{"compound": "ordered NbS0.5Se1.5", "space_group": "P3m1, trigonal", "method": "GFN1-xTB (tight binding)", "volume per atom [A^3/atom]": 17}
{"compound": "Ag6ZnSn", "space_group": "Pmm2, orthorhombic", "system": "at 5 GPa", "method": "PET-MAD-S 1.6 (machine-learned potential)", "volume per atom [A^3/atom]": 17}
{"compound": "Pr2Ni3Ga7Si2", "space_group": "Cmcm, orthorhombic", "method": "DFT-PBE", "volume per atom [A^3/atom]": 17}
{"compound": "monoclinic HfO2", "space_group": "P21/c", "system": "+0.75% biaxial strain in the (001) plane", "method": "DFT-PBEsol", "volume per atom [A^3/atom]": 11, "observed": "unstrained HfO2 (P21/c): volume = 11.53 Å³/atom (diffraction)"}
{"compound": "wurtzite indium arsenide", "system": "biaxial ε∥ = +2.4%, (11-20) plane", "method": "r2SCAN+D3(BJ)", "volume per atom [A^3/atom]": 29, "observed": "unstrained InAs (F-43m): volume = 27.79 Å³/atom (diffraction)"}
{"compound": "Ti2CoCu", "space_group": "P4/mmm, tetragonal", "system": "biaxial ε∥ = +1%, (100) plane", "method": "PET-OMat-S (machine-learned potential)", "volume per atom [A^3/atom]": 14}
{"compound": "AgCoPdSn", "space_group": "Pm, monoclinic", "method": "PET-OMat-S (machine-learned potential)", "volume per atom [A^3/atom]": 16}
{"compound": "Sr3Nb2TiO9", "space_group": "P-3m1", "method": "DFT-PBEsol", "volume per atom [A^3/atom]": 13}